Task: estimate the r²SCAN+rVV10 result for the (100) surface of Rb2NiBr5 (space group I4mm) (14.9 Å film).
Answer: largest spin moment on one atom 0.935 μB

Q: What does hybrid DFT (HSE06) give for Ge substituting for Si (site 2 of 2) in ZrTiPt2Si2 (space group P-4m2) (1 in 8)?
A: The theoretical widest gap near the Fermi level is 1.754 eV and the theoretical gap between filled and empty levels is 1.754 eV.

Task: estimate the r²SCAN+D3(BJ) result for a Ti dopant on a vanadium site (Ti_V) (site 3 of 3) in Ba₂O₉V₃ (space group P2₁, monoclinic) (site fraction 1/6).
Answer: net spin moment of the cell 1 μB and largest spin moment on one atom 0.782 μB

Q: What does DFT (PBEsol) give for beta-O₂Sb?
A: The lattice constant a is 12.05 Å, the lattice constant b is 4.874 Å, the lattice constant c is 5.396 Å, the density is 6.671 g/cm³, the mean distance to the nearest neighbour is 2.008 Å and the β of the conventional cell is 104.9 °.
In the lab, O2Sb (C2/c) shows a = 12.061, b = 4.836, c = 5.383 Å (single crystal, single-crystal X-ray diffraction, on the paper's own axes). In the lab, O2Sb (phase not stated) shows a density of 6.64 g/cm³ (artificial, from specific gravity).

Task: estimate the hybrid DFT (HSE06) result for the neutral Al vacancy (V_Al) in AlAs₂In₃P₂ (space group C2, monoclinic) (cell size N_atoms = 32).
Answer: theoretical widest gap near the Fermi level 1.079 eV and theoretical gap between filled and empty levels 0.000 eV

Task: estimate the hybrid DFT (HSE06) result for a (110)-oriented surface of AsIn₂Sb (space group I4̄2d, tetragonal) (film 6.7 angstroms in thickness).
Answer: ionization potential 5.07 eV

Task: estimate the SCAN+rVV10 result for a neutral Pd vacancy in MgLa2Pd2 (space group P4/mbm) (30-atom cell, from the pure elements) (remark: doubtful: it includes the strain energy of another functional's geometry).
Answer: formation energy 1.83 eV

Task: estimate the DFT (r2SCAN) result for a neutral O vacancy (5-fold site) in Ba2CuZnO4 (space group P4/mmm) (32-atom cell).
Answer: density of states within about 0.4 eV of the Fermi level 0.102 states/eV per atom